Calculations on Mn2AlPd9 (P-3m1) with PBEsol+DMFT yield a theoretical band gap of 0.00 eV. Calculations on InLuN₂ (No. 141) with DFT-HSE06 yield a theoretical band gap of 2.15 eV. With DFT (LDA), we obtain for PbSiS₂Se₂ (No. 5) (remark: doubtful: it relaxed to a cell whose proportions differ from the given one's by over 8%) a theoretical band gap of 0.06 eV. Calculations on Mg3HgTe4 (P-43m) (at 4 GPa) with DFT (LDA) yield a theoretical band gap of 1.20 eV. With rev-vdW-DF2, we obtain for chalcopyrite CuGaSe2 (I-42d) (at 4 GPa) a theoretical band gap of 0.34 eV. Measurements on CuGaSe2 (chalcopyrite, I-42d) at ambient pressure find a band gap of 1.7 eV (direct). With DFT-HSE06, we obtain for zinc-blende cadmium selenide (-1.5% axial strain in the [110] direction) a theoretical band gap of 1.43 eV. When unstrained CdSe (sphalerite, F-43m) is measured, the band gap is 1.7 eV (300 K, direct). Calculations on rhombohedral molybdenum disulfide with PBEsol+DMFT yield a theoretical band gap of 0.97 eV. With GW (G₀W₀@r²SCAN), we obtain for vacancy-ordered double perovskite Cs2GeCl6 (Fm-3m) a theoretical band gap of 5.50 eV. With DFT-HSE06, we obtain for In₄P₃Sb (No. 25) (at the lattice parameters of In₄As₃Sb) a theoretical band gap of 0.19 eV. With WC, we obtain for AgNiTi₄ (No. 65) (at the lattice parameters of Ti₄PdAg) a theoretical band gap of 0.00 eV. Calculations on Al₇P₂As₃Sb₂ (No. 160) with GW (G₀W₀@r²SCAN) yield a theoretical band gap of 1.24 eV. With HISS, we obtain for Sn₃Ga₃Au₂CuZr₃ (No. 2) (-1% isotropic strain within the (010) plane) a theoretical band gap of 0.00 eV. Calculations on In₂SbAs (No. 156) with SCAN yield a theoretical band gap of 0.00 eV. Experiment gives InAs0.50Sb0.50 (alloy, zinc blende, F-43m) a band gap of 0.11 eV (film, 5 K, magneto-infrared transmission). With DFT-HSE06, we obtain for Cd₂Zn₂OTe₃ (No. 5) a theoretical band gap of 0.86 eV. With LC-ωPBE, we obtain for HgCaCl₂ (No. 166) a theoretical band gap of 7.65 eV. Calculations on PtHfLi₄O₆ (No. 5) with DFT-HSE06 yield a theoretical band gap of 4.16 eV. With MS1, we obtain for Heusler Co₂TiSi a theoretical band gap of 0.00 eV. Calculations on 2H-tungsten disulfide (No. 194) (4.5 GPa) with DD-RSH-CAM yield a theoretical band gap of 1.23 eV. Measurements on WS2 (2H, P63/mmc) at ambient pressure find a band gap of 1.35 eV (single crystal, 300 K, indirect, optical absorption). Calculations on Ca₃Sr₂La (No. 123) with PBEsol+D3(BJ) yield a theoretical band gap of 0.00 eV. Calculations on Cd2Hg4TeS3Se2 (P1) with DFT-r2SCAN (remark: doubtful: the gap is so narrow that the bands may be crossed or inverted) yield a theoretical band gap of 0.11 eV. Calculations on ThSi2-type yttrium disilicide (No. 141) (+1% isotropic strain within the (001) plane) with DFT-r2SCAN yield a theoretical band gap of 0.00 eV. As measured, unstrained YSi2 (phase not stated) has a band gap of 0 eV (metallic, no gap). With evGW@r²SCAN, we obtain for ZnCdMgSe₃ (No. 1) a theoretical band gap of 3.09 eV. Calculations on wurtzite zinc telluride (No. 186) (+1.2% [112̄0]/[0001] shear strain) with DFT-PBEsol yield a theoretical band gap of 1.28 eV. Measurements on ZnTe (P63mc) find a band gap of 2.3 eV (nanostructure, micro-photoluminescence of single nanowires at room temperature). With DFT-PBEsol, we obtain for SnCo₈Ge (No. 12) a theoretical band gap of 0.00 eV. Calculations on Y₂SiSe (No. 123) (at the lattice parameters of Sc₂SiSe) with DFT-PBEsol yield a theoretical band gap of 0.00 eV. Calculations on NaMg₄SbBi₂ (No. 123) with DFT-HSE06 yield a theoretical band gap of 0.73 eV. With LDA (VWN), we obtain for Tl4SSe (C2/m) a theoretical band gap of 0.00 eV. With GW (G₀W₀@HSE06), we obtain for La₄Se₃SCl₄ (No. 6) a theoretical band gap of 2.70 eV. Calculations on Cr2Zn (I4/mmm) with DFT-HSE06 (remark: not the ground state; doubtful) yield a theoretical band gap of 0.00 eV. Calculations on BiAuRb₂ (No. 63) (at the lattice parameters of Rb₂AgBi) with DFT-HSE06 yield a theoretical band gap of 1.23 eV. With r²SCAN+rVV10, we obtain for epsilon-indium monoselenide (No. 187) (+0.5% axial strain in the [112̄0] direction) a theoretical band gap of 0.76 eV. In the lab, unstrained InSe (P-6m2) shows a band gap of 1.31 eV (4 K, near-band-edge photoluminescence peak). With DFT-HSE06, we obtain for MgGa3 (Pm-3m) a theoretical band gap of 0.00 eV.